{"formula": "Ba3NP", "sg": "Pnma", "xc": "r²SCAN+rVV10", "V/N [Å³/atom]": 29}
{"formula": "Bi2CsPd3", "sg": "I4mm", "case": "(001) slab, same orientation, cut at a different position", "xc": "r²SCAN+rVV10", "surface energy σ [J/m2]": 0.6}
{"formula": "CuAlSeS", "sg": "Pmc21", "xc": "r²SCAN+rVV10", "magnetic moment per atom [μB per atom]": 0.0}
{"formula": "CeNNaTe", "sg": "P4/nmm", "xc": "HSE06", "calculated direct band gap [eV]": 1.52}
{"formula": "CuLa3O5", "sg": "R3m", "xc": "r2SCAN", "E_form [eV/atom]": -3.1}
{"formula": "BaPd2", "sg": "Imma", "xc": "r²SCAN+rVV10", "E_form [eV/atom]": -0.4}
{"formula": "Ca2EuNa2", "sg": "P-3m1", "xc": "r2SCAN", "calculated VBM–CBM gap [eV]": 0.0}
{"formula": "zircon-type hafnium silicate", "xc": "LDA", "V/N [Å³/atom]": 10, "experiment": "volume 10.73 Å³/atom (diffraction)"}
{"formula": "hR24-WB3", "sg": "R-3m", "case": "(01-12) surface", "xc": "r2SCAN", "surface energy σ [J/m2]": 3.1}
{"formula": "Al solute in Cu under +1.5 GPa at T = 620 °C", "xc": "PBEsol", "remark": "positive pressure is hydrostatic tension", "impurity–vacancy exchange barrier [eV]": 0.603, "impurity relaxation volume [Å³]": 2.55}
{"formula": "AlNaSe2", "sg": "I4/mcm", "xc": "r2SCAN", "density ρ [g/cm3]": 3.73, "energy relative to competing phases [meV per atom]": 24, "cohesive energy Ec [eV/atom]": 3.64}
{"formula": "CoGeTa", "sg": "F-43m", "case": "(110) slab", "xc": "r²SCAN+rVV10", "semilocal IP [eV]": 5.04, "electron affinity χ from a semilocal functional [eV]": 3.65}
{"formula": "antiperovskite InLa3N", "sg": "Pm-3m", "xc": "r²SCAN+rVV10", "specific surface energy of the easiest face in its most favourable termination [J/m2]": 0.86, "electron work function for the energetically most favorable surface orientation and termination [eV]": 2.95}
{"formula": "BiCo3O6", "sg": "P1", "xc": "r²SCAN+U", "magnetic moment per atom [μB per atom]": 0.4}
{"formula": "GaAs, doped with 10^16.2 cm⁻³ Be, grown at 900 °C with anion share 0", "xc": "Our DFT code (r²SCAN)", "remark": "in holes, at the solubility limit", "log10 of the doping limit in cm⁻³": 19.88}
{"formula": "rock-salt SrS", "sg": "Fm-3m", "case": "(100) surface", "xc": "r2SCAN", "surface energy σ [J/m2]": 0.5}
{"formula": "BaF5Sc", "sg": "C2/c", "xc": "r2SCAN", "density ρ [g/cm3]": 4.83, "energy relative to competing phases [meV per atom]": 32, "cohesive energy Ec [eV/atom]": 5.74}
{"formula": "cubic potassium hexafluorosilicate", "xc": "r²SCAN+U ΔSCF, scaled to measurement", "estimated lowest Eu²⁺ 4f→5d absorption energy [eV]": 3.90}
{"formula": "Ca3IrO", "sg": "Pm-3m", "xc": "r2SCAN", "density ρ [g/cm3]": 5.53, "energy relative to competing phases [meV per atom]": 159, "cohesive energy Ec [eV/atom]": 4.58, "density of states at the Fermi level [per eV per atom]": 0.41}
{"formula": "Ir2LaTh", "sg": "Pmmn", "xc": "PBE", "V/N [Å³/atom]": 24}
{"formula": "20-µm-thick 4H-AlGaN2 layer with a doping concentration of 2 × 10¹⁵ cm⁻³", "xc": "VASP (mBJ)", "VBD [V]": 9170, "peak electric field at breakdown [MV/cm]": 4.98, "log10 tunnel current at BV [A/cm²]": -7.07, "field at which the electron impact ionization coefficient reaches 10⁴ cm⁻¹ [MV/cm]": 6.11, "electron drift velocity at the breakdown field [10⁷ cm/s]": 0.639}
{"formula": "KTh4Si5", "sg": "Cmcm", "xc": "PBE", "magnetic moment per atom [μB per atom]": 0.0}
{"formula": "NC–Si–O–Si–F surface dimer", "xc": "PBE", "strain and crowding energy E_strain+crowding [eV per dimer]": 0.35}
{"formula": "CdI2-type VI2", "sg": "P-3m1", "xc": "r²SCAN+rVV10", "magnetic moment per atom [μB per atom]": 0.0}